Formula & Symmetry & System & experiment & Theory & Remark & Calculated band gap [eV] \\
\hline
Li2SiGeTa2O10 & C2 & - & - & GGA-PBEsol & - & 3.80 \\
delta-GaSe & - & - & GaSe (P63mc): band gap = 2.3 eV (film, 3 layers, 77 K, scanning tunnelling spectroscopy) & PBE+D4 & - & 0.75 \\
In$_4$B$_2$AsP$_5$ & Cm, monoclinic & - & - & r²SCAN & - & 0.46 \\
Pb$_3$Sn & - & thin film exposing the (0001) face, slab thickness of about 11 Å & - & r²SCAN & - & 0.00 \\
Fe2TeSO8F2 & C2 & - & - & r²SCAN & not the ground state & 1.61 \\
(010) marcasite-type NiAs$_2$ surface & - & d$_{slab}$ = 5.8 Å & bulk NiAs2 (β, rammelsbergite, marcasite type, Pnnm): band gap = 0.05 eV (ceramic, thermal gap, approximate, from data at 400-500 K, resistivity vs temperature) & LDA & - & 0.00 \\
Cu & - & thin film exposing the (001) face, slab thickness of about 11 Å & - & optB86b-vdW & - & 0.00 \\
Sb$_2$Te$_3$ & Pnma, orthorhombic & - & Sb2Te3 (R-3m): band gap = 0.28 eV & HSE06@PBE & - & 0.65 \\
(001) orthorhombic PtSi surface & Pnma, orthorhombic & d$_{slab}$ = 9.0 Å & bulk PtSi (B31, Pnma): band gap = 0 eV (a metal, no gap) & optB88-vdW & - & 0.00 \\
(10$\bar{1}$0) Hf$_3$As$_2$S$_3$ surface & P$\bar{6}$2m, hexagonal & d$_{slab}$ = 6.2 Å & - & r²SCAN & - & 0.17 \\
(100) ThGeTe surface & I4/mmm, tetragonal & d$_{slab}$ = 4.2 Å & - & r²SCAN & doubtful: the gap is so narrow that the bands may be crossed or inverted & 0.02 \\
MgCdZn$_2$Te$_4$ & Pmm2, orthorhombic & - & - & r2SCANh & - & 2.25 \\
InGaAl2O6 & R3 & - & - & GGA-PBEsol & - & 3.09 \\
(001) MnS$_2$ surface & Pa$\bar{3}$, cubic & d$_{slab}$ = 8.2 Å & - & GGA-PBEsol & doubtful & 0.00 \\
Ga$_{2}$InAlO$_{6}$ & R3 & - & - & HSE06@PBE & - & 3.98 \\
(11$\bar{2}$0) InAlSbAs surface & P3m1, trigonal & d$_{slab}$ = 19.7 Å & - & vdW-DF-C09 & - & 0.40 \\
SrTiO$_3$ & R3m, rhombohedral & - & SrTiO3 (perovskite): band gap = 3.2 eV (approximate value) & revPBE & - & 2.11 \\
(110) BN surface & F$\bar{4}$3m, cubic & d$_{slab}$ = 5.1 Å & bulk BN (zincblende, F-43m): band gap = 6.17 eV & HSE06 & - & 3.98 \\
FeNiB & Ima2 & - & - & GGA-PBEsol & - & 0.00 \\
(001) CoPtGeSi surface & P2$_1$, monoclinic & d$_{slab}$ = 11.0 Å & - & LDA & - & 0.00 \\
monoclinic NiPO3 & C2/m & - & - & HSEsol & not the ground state; doubtful: the step to a band edge, which was taken from another method's bands, may not hold here & 3.26 \\
(10$\bar{1}$1) SnP$_3$ surface & R$\bar{3}$m, rhombohedral & d$_{slab}$ = 5.4 Å & - & r²SCAN & - & 0.00 \\
beta-Sn & I41/amd & (100) surface, 11.9 Å film & bulk Sn (I41/amd): band gap = 0 eV (a metal, no gap) & LDA & - & 0.00 \\
GaAl$_3$B$_2$As$_6$ & Cm, monoclinic & - & - & HSE03 & - & 0.86 \\
ordered InSb$_{0.5}$As$_{0.5}$ & P$\bar{4}$m2, tetragonal & - & InSb0.5As0.5 (alloy, zinc blende, F-43m): band gap = 0.11 eV (film, 5 K, magneto-infrared transmission) & HSE06 & - & 0.00 \\
Li$_2$TaNbO$_6$ & R3, rhombohedral & - & - & TPSS & - & 3.69 \\
PtPdGe$_2$ & Pmn2$_1$, orthorhombic & - & - & r²SCAN & - & 0.00 \\
CuPt-type In$_{0.5}$Al$_{0.5}$P & - & - & In0.5Al0.5P (alloy, F-43m): smallest direct gap = 2.61 eV (film, 6e+17 carriers per cm³, p-type cladding layer in laser structure, photoreflectance) & HSE06@PBE & - & 2.06 \\
ilmenite ZnSnO$_3$ & - & - & band gap = 3.7 eV (powder, optical absorption) & PBE+D3(BJ) & - & 1.22 \\
(100) InGa$_2$As$_3$ surface & I$\bar{4}$m2, tetragonal & d$_{slab}$ = 10.4 Å & - & HSE06 & - & 1.36 \\
YNbO$_4$ & P2/c, monoclinic & - & YNbO4 (C2/c): band gap = 4.1 eV & SCAN & - & 3.82 \\
(100) SiC surface & C2/m, monoclinic & d$_{slab}$ = 14.9 Å & bulk SiC (6H, P63mc): band gap = 3.0 eV (300 K) & r2SCAN+D3(BJ) & - & 0.73 \\